Calculated properties

| Formula | Space group | System | Functional | Remark | Result | observed |
|---|---|---|---|---|---|---|
| rhombohedral C | #166 | applied [1-100]–[0001] shear of +3.6% | DFT (LDA) | doubtful: the k-mesh, or the interpolation on it, may be too coarse; without LO-TO splitting | highest phonon wavenumber at q = 0 (without LO–TO splitting) 1606 cm^-1 | unstrained C (diamond, Fd-3m): highest zone-centre phonon = 1332 cm⁻¹ (single crystal, Raman) |
| trigonal SrMgAg$_{2}$In$_{2}$ | #164 | - | r2SCAN+SOC | - | E$_{form}$ -0.32 eV per atom | - |
| tetragonal B$_{2}$PAs | #122 | -1.5% [110] uniaxial strain | DFT-r2SCAN | - | average Poisson strain 0.173 % | - |
| PdCoO$_{2}$ delafossite | - | at 10 GPa | r2SCAN+rVV10 | - | near-Fermi-level density of states (DOS, window half-width ≈ 0.2 eV) 0.107 states/eV per atom; free-carrier plasma energy averaged over all directions 4.004 eV; in-plane Drude plasma frequency 4.901 eV; ω$_{p}$ ∥ c 0.234 eV; (ρλ)_avg over directions 22.50 10⁻¹⁶ Ω m²; ab-plane ρ × λ 15.02 10⁻¹⁶ Ω m² | PdCoO2 (R-3m): plasma energy = 4.13 eV (in the basal plane, at 295 K, from the optical conductivity, on a single crystal), plasma energy = 0.285 eV (along c, at room temperature, from a fit to reflectance spectra, on a single crystal) |
| monoclinic AgPCO | #11 | - | r2SCAN+D3(BJ) | - | E$_{form}$ -0.14 eV per atom | - |
| tetragonal CaPdSn | #129 | - | DFT-HSE06 | - | lowest optical-branch frequency at the BZ center (negative for an imaginary mode) 43.46 cm^-1 | - |
| orthorhombic PtZn$_{2}$Cu | #65 | - | DFT-r2SCAN | - | electron-phonon coupling parameter 0.351; electron mean free path at room temperature 14.09 nm | - |
| W3Ru | Immm | on the lattice of V3Ru | DFT-HSE06 | - | near-Fermi-level density of states (DOS, window half-width ≈ 0.2 eV) 0.515 states/eV per atom; mean magnitude of the group velocity on the Fermi surface 6.640 10⁵ m/s | - |
| rhombohedral Ta$_{2}$CoAl$_{3}$ | #166 | at 5 GPa | r2SCAN+rVV10 | - | average volume per atom 14.1 A^3/atom | - |
| orthorhombic CaMnAgGe$_{2}$ | #22 | - | optB88-vdW | - | magnetic moment 0.75 μ_B/atom | - |
| Ta4Mo5 | P-3m1 | - | DFT-r2SCAN | - | near-Fermi-level density of states (DOS, window half-width ≈ 0.2 eV) 0.553 states/eV per atom | - |
| tetragonal RbMgP | #129 | - | BLYP | doubtful | m$_{h}$* (harmonic average over directions) 0.775 m_e | - |
| hexagonal TiPtGe | #187 | - | AM05 | - | average volume per atom 15.0 A^3/atom | - |
| rhombohedral SrCrF$_{6}$ | #166 | - | DFT (LDA) | - | magnetic moment 0.25 μ_B/atom | - |
| RuAu | P4/nmm | - | PBEsol+DMFT | - | calculated band gap E$_{g}$ 0.00 eV | - |
| cubic YAu$_{2}$In | #225 | constrained to the ZrAu$_{2}$In lattice | vdW-DF2 | - | near-Fermi-level density of states (DOS, window half-width ≈ 0.2 eV) 0.459 states/eV per atom | - |